Calculated properties

* Ca2FePbO6 [I4/m], same cell size and shape as Sr2FePbO6: LDA+SOC calculated band gap 0.00 eV
* Sn2TiS3Te3 [P3m1]: SCAN (remark: doubtful) density of states within about 0.2 eV of the Fermi level 0.325 states/eV per atom
* LiCrTe2 [R-3m]: HSE06 hybrid DFT calculated band gap 0.37 eV
* orthorhombic SnSe [Pnma], +1.2% [100]/[010] shear strain: rev-vdW-DF2 electron effective mass 0.15 electron masses
* Ba2NiAg3Si2 [P3m1], pressurized to 4 GPa: HSEsol+SOC volume 21.8 Å³ per atom
* C26H16S2 [P21/c]: HSE06+D3 volume 10.4 Å³ per atom; vs experiment: volume = 10.67 Å³/atom (293 K, diffraction)
* Ag6BiSbS4Se4 [P1]: PET-MAD-S 1.6 (machine-learned potential) volume 25.6 Å³ per atom
* Mg2PbHg4Se7 [R3m], at 4 GPa: SG4 volume 27.3 Å³ per atom
* SrRhO6Br [P312]: MS2 hole mass (harmonic mean over directions) 2.158 m_e
* β-B2O3: r2SCAN meta-GGA volume 7.5 Å³ per atom; vs experiment: B2O3 (P3121): volume = 9.05 Å³/atom (diffraction)
* MoN [P63/mmc]: OFR2 density of states within about 0.2 eV of the Fermi level 0.383 states/eV per atom
* Ba2HgAsBi [Cmc21]: MACE-MPA-0 (machine-learned potential) (remark: without LO-TO splitting) highest zone-center phonon 139 cm⁻¹
* CeRu2Sb2 [I4/mmm]: PBEsol+SOC density of states within about 0.2 eV of the Fermi level 1.700 states/eV per atom, largest spin moment on one atom 0.677 μB, largest orbital moment on one atom, in size 0.707 μB
* In3AlP2As2 [P3m1]: MS0 volume 25.8 Å³ per atom
* Fe3Zn [R-3m], ferromagnetic: r2SCAN meta-GGA volume 12.4 Å³ per atom
* Ge5Si2 [R3m]: HSE06 hybrid DFT calculated smallest direct gap 1.132 eV
* ScRh2CoB [P4/mmm]: DFT-LDA magnetic moment 0.15 μB per atom
* W2TiSiC4 [P3m1]: HSE06 hybrid DFT volume 12.1 Å³ per atom
* La3Pd4Cu4 [Immm], +1.5% uniaxial strain along [100]: BEEF-vdW density of states within about 0.4 eV of the Fermi level 0.462 states/eV per atom
* h-TiAl2, +1.5% biaxial strain parallel to (100): PBEsol+DMFT largest lasting moment of a d shell in the paramagnet 0.127 μB, largest instantaneous moment of a d shell 1.650 μB, mass enhancement of the quasiparticles 1.154
* Ir2Te [P63/mmc], same cell size and shape as Pt2Te: HSE06 hybrid DFT calculated band gap 0.00 eV
* C4H5IN2O [P-1], -1.5% biaxial strain parallel to (010): HSE06+D3 volume 12.0 Å³ per atom; vs experiment: unstrained C4H5IN2O (P-1): volume = 12.42 Å³/atom (296 K, diffraction)
* BaPd2Sb2 [I4/mmm], ε_[100] = +1.2%, uniaxial: HSE06 hybrid DFT density of states within about 0.2 eV of the Fermi level 0.358 states/eV per atom
* W2O5 [C2/c], -3% biaxial strain parallel to (001): HSE06 hybrid DFT energy relative to the unstrained cell 24.07 meV/atom, mean in-plane stress, positive in tension -10.72 GPa